Simulation summary

[GGA-PBEsol] Cu2Si [P-62m, hexagonal], (10-10) facet, 4.0 Å thick film: work function φ = 4.74 eV
[HSE06 hybrid DFT] AlGaO3 [Cm, monoclinic], Hg_{Ga} defect (site 2 of 3), substitution level 1/9: calculated widest DOS gap near the Fermi level EF = 2.379 eV, calculated energy separation between the highest filled and lowest empty states = 1.476 eV, net μ_spin per cell = 1 μB, maximum atom-resolved spin moment = 0.251 μB; vs measured: AlGaO3 (alloy, R-3c): band gap = 6.45 eV (film, XPS energy-loss onset)
[HISS] AcCN2F [P21/m, monoclinic], (010) facet, 8.2 Å thick film (remark: doubtful: it includes the strain energy of another functional's geometry): surface energy σ = 0.69 J m-2
[r2SCAN+rVV10] cubic perovskite MoBaO3, Ag_{Mo} defect, substitution level 1/8: N(E) within ~0.4 eV of EF = 0.412 states/eV per atom
[HSE06+D3(BJ)] Sn5S8Se2 [C2/m, monoclinic], sheet, 1-layer-thick film: calculated electronic band gap = 1.77 eV; vs measured: bulk SnS1.6Se0.4 (alloy, P-3m1): optical gap = 1.9 eV (300 K, piezoreflectance)
[r2SCAN meta-GGA] ZrGeSiN4 [I212121, orthorhombic], V_{N}^{0} defect (4-fold site), 28-atom simulation cell: max. displacement of host atoms = 0.371 Å
[BLYP] cubic niobium-three-tin, As_{Nb} defect, substitution level 1/24 (remark: doubtful: it includes the strain energy of another functional's geometry): substitution energy E_sub = 0.28 eV
[r2SCAN meta-GGA] AlCo2W [P4/mmm, tetragonal]: N(E) within ~0.2 eV of EF = 0.371 states/eV per atom, mean carrier speed at the Fermi energy = 4.582 10⁵ m/s
[PET-OMat-S (machine-learned potential)] Pt2MnZr [I-4m2, tetragonal]: volume = 16.4 Å³ per atom
[r2SCAN meta-GGA] Au2Pd6Zr [C2/m, monoclinic], V_{Pd}^{0} defect (next to 3 Au and 9 Pd), 36-atom simulation cell: average nearest-neighbor outward relaxation at the defect site = -0.024 Å, max. displacement of host atoms = 0.086 Å
[MS-B86bl] PdPt7 [Fm-3m, cubic], Au_{Pt} defect (next to 12 Pt), substitution level 1/28: N(E) within ~0.4 eV of EF = 1.501 states/eV per atom
[r2SCAN+SOC] φ-In2Ag, Be_{In} defect, substitution level 1/16: N(E) within ~0.4 eV of EF = 0.351 states/eV per atom
[HSE12s] Nb3B4 [C2/m, monoclinic]: N(E) within ~0.4 eV of EF = 0.252 states/eV per atom
[HSE06 hybrid DFT] Nb7TaN4 [P3m1, trigonal], C_{N} defect (site 2 of 4), substitution level 1/16: N(E) within ~0.4 eV of EF = 0.323 states/eV per atom
[r2SCAN meta-GGA] Ir8W [I4/mmm, tetragonal]: N(E) within ~0.2 eV of EF = 0.696 states/eV per atom
[GGA-PBEsol] Pt6MnMg5 [Immm, orthorhombic], V_{Pt}^{0} defect (next to 6 Mg, 2 Mn and 4 Pt), 24-atom simulation cell: N(E) within ~0.4 eV of EF = 0.300 states/eV per atom, spin polarization near EF = -7.22 %, net μ_spin per cell = 8.635 μB, maximum atom-resolved spin moment = 3.885 μB